DFT results

1. ZnB12O14(OH)10 (space group #14), at the r2SCAN+rVV10 geometry: G0W0 from r2SCAN, plus r2SCAN's shift by spin-orbit coupling calculated lowest direct bandgap 9.51 eV
2. KH (potassium hydride) (space group Fm-3m): BLYP calculated lowest direct bandgap 3.57 eV
3. CsOH (cesium hydroxide) (space group Cmc2<sub>1</sub>): r2SCAN meta-GGA calculated lowest direct bandgap 4.51 eV
4. AuTeI (space group P2<sub>1</sub>/c): r2SCAN meta-GGA calculated lowest direct bandgap 1.20 eV; vs experimental value: optical gap = 0.9 eV (approximate value, spectral reflectance)
5. CrC6O6 (space group Pnma): HSE06 hybrid DFT calculated lowest direct bandgap 5.00 eV
6. Rb(H<sub>2</sub>SeO<sub>3</sub>)(HSeO<sub>3</sub>) (space group P2<sub>1</sub>2<sub>1</sub>2<sub>1</sub>), on the r2SCAN structure: r2SCAN0 calculated lowest direct bandgap 6.72 eV; vs experimental value: optical gap = 4.84 eV (single crystal, 293 K, optical absorption edge)
7. wurtzite ZnO (space group P63mc): HSEsol calculated lowest direct bandgap 2.47 eV; vs experimental value: band gap = 3.2 eV (wurtzite)
8. Sr2ZnSn2OS6 (space group P-421m), on the r2SCAN structure: PBE0 calculated lowest direct bandgap 3.84 eV; vs experimental value: band gap = 3.52 eV (tetragonal)
9. chalcopyrite copper gallium diselenide, on the r2SCAN structure: r2SCANh calculated lowest direct bandgap 1.22 eV; vs experimental value: band gap = 1.7 eV (chalcopyrite, 298 K)
10. KAg<sub>2</sub>SbS<sub>3</sub> (space group P-1): r2SCAN meta-GGA calculated lowest direct bandgap 2.00 eV
11. Tl<sub>3</sub>AsSe<sub>3</sub> (thallium arsenic selenide) (space group R3m): optB86b-vdW calculated lowest direct bandgap 0.50 eV; vs experimental value: band gap = 1.3 eV
12. tetragonal sodium thiophosphate (space group P-42<sub>1</sub>c): r2SCAN+D3 calculated lowest direct bandgap 2.62 eV; vs experimental value: band gap = 4.05 eV (powder, UV-vis diffuse reflectance)
13. InAlP<sub>2</sub> (space group I-42d), on the r2SCAN structure: PBE0 calculated lowest direct bandgap 3.01 eV; vs experimental value: Al0.5In0.5P (alloy, F-43m): smallest direct gap = 2.61 eV (film, 6e+17 carriers per cm³, p-type cladding layer in laser structure, photoreflectance)
14. chalcopyrite copper gallium telluride, on the r2SCAN+rVV10 structure: HSE06 hybrid DFT calculated lowest direct bandgap 1.39 eV; vs experimental value: band gap = 1.2 eV
15. cotunnite (PbCl2) (space group Pnma), on the r2SCAN+rVV10 structure: G0W0 from r2SCAN calculated lowest direct bandgap 5.76 eV; vs experimental value: band gap = 4.86 eV (probably a direct gap, at an unstated temperature, from optical spectra, on microcrystals embedded in NaCl)
16. P<sub>2</sub>Se<sub>5</sub> (phosphorus pentaselenide) (space group P2<sub>1</sub>/c), on the r2SCAN+rVV10 structure: CAM-B3LYP calculated lowest direct bandgap 4.79 eV
17. Nd<sub>4</sub>InSbS<sub>9</sub> (space group P4<sub>3</sub>2<sub>1</sub>2), on the r2SCAN structure: LC-ωPBE (remark: 4f levels left out) calculated lowest direct bandgap 7.92 eV
18. RbAuCl<sub>4</sub> (rubidium tetrachloroaurate) (space group C2/c), on the r2SCAN+rVV10 structure: QSGW with the vertex calculated lowest direct bandgap 4.89 eV
19. orthorhombic strontium plumbate (space group Pnma), on the r2SCAN structure: B3LYP calculated lowest direct bandgap 1.73 eV; vs experimental value: band gap = 1.76 eV (optical)
20. orthorhombic bismuth tungstate (space group Pca2<sub>1</sub>): HSE06 hybrid DFT calculated lowest direct bandgap 3.55 eV
21. Na<sub>2</sub>ZnGe<sub>2</sub>S<sub>6</sub> (space group Cc), on the r2SCAN structure: LAK calculated lowest direct bandgap 3.08 eV; vs experimental value: band gap = 3.25 eV
22. NaSb (space group P2<sub>1</sub>/c): HSE06, corrected for spin-orbit coupling calculated lowest direct bandgap 1.06 eV; vs experimental value: band gap = 0.8 eV (monoclinic, approximate)
23. Cd<sub>4</sub>As<sub>2</sub>I<sub>3</sub> (space group Pa-3), on the r2SCAN+rVV10 structure: PBE0 calculated lowest direct bandgap 2.87 eV
24. Ag2WO4 (space group Pnn2), on the HSE06 structure: HSE06 with spin-orbit coupling calculated lowest direct bandgap 3.32 eV; vs experimental value: optical gap = 3.22 eV (at an unstated temperature, on a commercial sample)
25. CsSnI<sub>3</sub> (cesium tin iodide) (space group Pnma), on the r2SCAN+rVV10 structure: GLLB-SC (remark: it relaxed far from the starting structure) calculated lowest direct bandgap 1.21 eV
26. LaSbS<sub>2</sub>Br<sub>2</sub> (space group P2<sub>1</sub>/c): HSE06 hybrid DFT calculated lowest direct bandgap 3.20 eV
27. CaV<sub>2</sub>O<sub>6</sub> (calcium metavanadate) (space group C2/m): PBE+U (remark: it relaxed far from the starting structure) calculated lowest direct bandgap 2.96 eV
28. Rb2CuCl4 (space group Cmce): B3LYP calculated lowest direct bandgap 3.21 eV
29. Na<sub>2</sub>SrGeS<sub>4</sub> (space group R3c), on the r2SCAN structure: G0W0 from HSE06 calculated lowest direct bandgap 4.85 eV; vs experimental value: band gap = 3.8 eV (powder, optical absorption edge)
30. CuCrO2 (space group R-3m): HSEsol calculated lowest direct bandgap 3.54 eV; vs experimental value: smallest direct gap = 3.24 eV (powder, 295 K, diffuse reflectance)
31. Li<sub>2</sub>MoO<sub>3</sub>(TeO<sub>3</sub>) (space group P2<sub>1</sub>/c): DFT (PBE) calculated lowest direct bandgap 3.07 eV
32. marcasite-type osmium diphosphide, on the r2SCAN structure: G0W0 from PBE calculated lowest direct bandgap 1.44 eV